{"compound": "tin monoarsenide", "space_group": "#107", "system": "on the lattice of SnP", "method": "r2SCAN", "product of resistivity and electron mean free path in the ab plane [10⁻¹⁶ Ω m²]": 8.930, "product of resistivity and electron mean free path along the c direction [10⁻¹⁶ Ω m²]": 57.89}
{"compound": "Li", "space_group": "Im-3m", "observed": "plasma energy = 6.4 eV (Drude fit to optical data)", "method": "PBE", "density of states within about 0.2 eV of the Fermi energy [states/eV per atom]": 0.483, "avg. Fermi velocity v_F [10⁵ m/s]": 8.330, "direction-averaged Drude plasma frequency [eV]": 6.710, "direction-averaged ρλ [10⁻¹⁶ Ω m²]": 9.429}
{"compound": "TaCoNiAl", "space_group": "#99", "system": "on the lattice of TaRuNiAl", "method": "PBE", "total magnetic moment per atom [μB per atom]": 0.2}
{"compound": "zinc-blende GaP", "space_group": "F-43m", "system": "-0.75% biaxial strain in the (001) plane", "observed": "unstrained GaP (F-43m): volume = 20.24 Å³/atom (diffraction)", "method": "PBE", "cell volume per atom [Å3/atom]": 21}
{"compound": "Hf₂VN₃", "space_group": "#164", "system": "on the lattice of Hf2ZrN3", "method": "PBEsol", "average distance from each atom to its closest neighbor [Å]": 2.242, "average V-site bond length (6 nearest neighbors) [Å]": 2.212}
{"compound": "NaCl-type cadmium(II) selenide", "observed": "CdSe (P63mc): volume = 28.05 Å³/atom (diffraction)", "method": "AM05", "cell volume per atom [Å3/atom]": 22}
{"compound": "rocksalt tantalum(IV) carbide", "space_group": "#225", "method": "LDA", "density of states within about 0.2 eV of the Fermi energy [states/eV per atom]": 0.308, "avg. Fermi velocity v_F [10⁵ m/s]": 9.667}
{"compound": "ordered Sc₀.₅In₀.₅N", "space_group": "#156", "system": "-3% biaxial strain in the (0001) plane", "method": "PET-MAD-S 1.6 (machine-learned potential)", "cell volume per atom [Å3/atom]": 15}
{"compound": "MoAg", "space_group": "#129", "method": "PBEsol", "density of states within about 0.2 eV of the Fermi energy [states/eV per atom]": 0.752, "avg. Fermi velocity v_F [10⁵ m/s]": 4.070, "direction-averaged Drude plasma frequency [eV]": 5.360, "in-plane Drude plasma frequency [eV]": 5.468, "c-axis Drude plasma frequency [eV]": 5.138, "direction-averaged ρλ [10⁻¹⁶ Ω m²]": 9.267}
{"compound": "HfSiC₂", "space_group": "#156", "system": "on the lattice of TiSiC2", "method": "HSE06", "theoretical energy gap [eV]": 1.8}
{"compound": "PdMgF₆", "space_group": "#148", "method": "HSE06@PBE", "theoretical energy gap [eV]": 4.2}
{"compound": "cubic aluminium antimonide", "system": "+3% biaxial strain in the (001) plane", "observed": "unstrained AlSb (F-43m): volume = 28.86 Å³/atom (diffraction)", "method": "PBEsol", "cell volume per atom [Å3/atom]": 30}
{"compound": "LaRu₂Ge₂", "space_group": "#139", "method": "PBEsol", "cell volume per atom [Å3/atom]": 18}
{"compound": "zincblende cadmium monosulfide", "system": "-2.25% biaxial strain in the (111) plane", "observed": "unstrained CdS (P63mc): hole mass = 0.81 m_e (300 K)", "method": "LDA", "harmonic mean of the directional hole effective masses [m0]": 0.284, "E_strain [meV atom⁻¹]": 8.232, "average in-plane normal stress (+ tensile, − compressive) [GPa]": -2.457}
{"compound": "Ga2AlN3", "space_group": "P3m1", "method": "PBEsol", "lattice parameter a [Å]": 3.154, "c-axis lattice parameter [Å]": 7.725, "ρ_calc [g/cm^3]": 5.200, "average distance from each atom to its closest neighbor [Å]": 1.919}
{"compound": "ordered In₀.₅Al₀.₅P", "space_group": "#156", "observed": "In0.5Al0.5P (zincblende random alloy, F-43m): smallest direct gap = 2.6 eV (film, low-temperature optical absorption)", "method": "rSCAN", "theoretical smallest direct gap [eV]": 2.040}
{"compound": "AlAg", "space_group": "#129", "observed": "AlAg (R-3m): volume = 17.18 Å³/atom (diffraction)", "method": "LDA", "cell volume per atom [Å3/atom]": 16}
{"compound": "Hf₂Au", "space_group": "#139", "method": "PBEsol", "phonon contribution to the basal-plane electrical resistivity at 300 K [μΩ cm]": 26.87, "c-axis electron-phonon resistivity at 300 K [μΩ cm]": 27.03, "λ_e-ph": 0.321, "mean free path l_e of conduction electrons at 300 K [nm]": 8.571}
{"compound": "GeSi3", "space_group": "P-4m2", "system": "-2.4% biaxial strain in the (001) plane", "method": "LDA", "theoretical energy gap [eV]": 0.0}
{"compound": "KNbS₂", "space_group": "#194", "observed": "volume = 19.65 Å³/atom (diffraction)", "method": "PBEsol", "cell volume per atom [Å3/atom]": 20}
{"compound": "sodium indate", "space_group": "#166", "system": "-1.5% uniaxial strain along [0001]", "method": "PBEsol", "c33 [GPa]": 149.6, "c44 [GPa]": 49.17, "E_strain [meV atom⁻¹]": 1.335, "σ_uniaxial (tensile > 0) [GPa]": -2.009, "isotropic Poisson ratio (VRH)": 0.254, "aggregate compressional wave velocity V_P [km/s]": 5.695}
{"compound": "Na₄Br₃F", "space_group": "#221", "method": "PBE", "remark": "doubtful", "harmonic mean of the directional hole effective masses [m0]": 1.880}
{"compound": "AlB2-type NbB2", "space_group": "P6/mmm", "method": "PBEsol", "incompressibility [GPa]": 303}
{"compound": "Zr₃NbN₄", "space_group": "#65", "method": "PBEsol", "ρ_calc [g/cm^3]": 7.665, "average distance from each atom to its closest neighbor [Å]": 2.248, "lattice parameter a [Å]": 6.372, "lattice constant b [Å]": 9.006, "c-axis lattice parameter [Å]": 3.191, "average Nb-site bond length (6 nearest neighbors) [Å]": 2.245}
{"compound": "YCu", "space_group": "Pm-3m", "observed": "C11 = 113.4 GPa (300 K, experiment quoted from Morris et al. 2004), C12 = 48.4 GPa (300 K, experiment quoted from Morris et al. 2004), C44 = 32.3 GPa (300 K, experiment quoted from Morris et al. 2004), Poisson's ratio = 0.3 (from measured elastic constants)", "method": "PET-OMAD-S (machine-learned potential)", "Voigt–Reuss–Hill shear modulus [GPa]": 33.67, "Hill-averaged Young's modulus [GPa]": 87.44, "c11 [GPa]": 111.8, "c12 [GPa]": 52.61, "c44 [GPa]": 36.67, "isotropic Poisson ratio (VRH)": 0.299}
{"compound": "CaAl2Si2-type BaMg2As2", "space_group": "P-3m1", "method": "PBEsol", "E_form [eV atom⁻¹]": -1.0}
{"compound": "wurtzite zinc monosulfide", "space_group": "#186", "system": "+2% biaxial strain in the (0001) plane", "observed": "unstrained ZnS (F-43m): highest zone-centre phonon = 277 cm⁻¹ (Raman scattering at room temperature)", "method": "PBEsol", "remark": "without LO-TO splitting", "highest-frequency Γ mode without LO–TO splitting [cm⁻¹]": 332}
{"compound": "niccolite (nickel monoarsenide)", "observed": "volume = 14.07 Å³/atom (diffraction)", "method": "LDA", "cell volume per atom [Å3/atom]": 14}
{"compound": "In₂GaP₃", "space_group": "#119", "method": "HSE06@PBE", "theoretical smallest direct gap [eV]": 1.575}
{"compound": "AlBNP", "space_group": "#156", "system": "-1% uniaxial strain along [11-20]", "method": "PBE", "remark": "doubtful", "CBM effective mass [m0]": 0.43}
{"compound": "TaAg₃", "space_group": "#221", "method": "PBEsol", "remark": "without LO-TO splitting", "highest-frequency Γ mode without LO–TO splitting [cm⁻¹]": 140}
{"compound": "ordered Cd₀.₇₅Hg₀.₂₅Te", "space_group": "#215", "method": "LDA", "cell volume per atom [Å3/atom]": 33}